| Compound | Space group | Method | Formation energy from the elements [eV/atom] | expt. |
|---|---|---|---|---|
| Co2 Ge1 Li1 | Fm3̄m | DFT-r2SCAN | -0.1 | - |
| In3 Ni2 | P3̄m1 | DFT-PBEsol | -0.2 | formation enthalpy -103.6 kJ/mol (298.15 K, experimental value quoted from Schmid) |
| CaWO4 | P2/c | DFT-r2SCAN | -2.8 | CaWO4 (I41/a): formation enthalpy -387 kcal/mol (298 K) |
| ThCl₃ (thorium trichloride) | P6₃/m | r2SCAN+rVV10 | -2.4 | - |
| B3 H4 N3 Si1 | Pmn2₁ | r2SCAN+rVV10 | -0.8 | - |
| As1 In3 S3 | Amm2 | DFT-r2SCAN | -0.6 | - |
| Sb1 Sn2 Te2 | Immm | DFT-r2SCAN | -0.2 | - |
| Br1 F3 Sn1 Sr1 | P4/nmm | r2SCAN+rVV10 | -2.8 | - |
| monoclinic sodium carbonate | - | HSE06+D3 | -1.9 | formation enthalpy -1131 kJ/mol (298 K) |
| Bi1 Pd2 Pr1 | Fm3̄m | DFT-PBEsol | -0.7 | - |
| Ca2 N1 Tl8 | P3̄m1 | r2SCAN+rVV10 | -0.3 | - |
| Ge1 Nb1 Sb1 | P4/nmm | DFT-r2SCAN | -0.4 | - |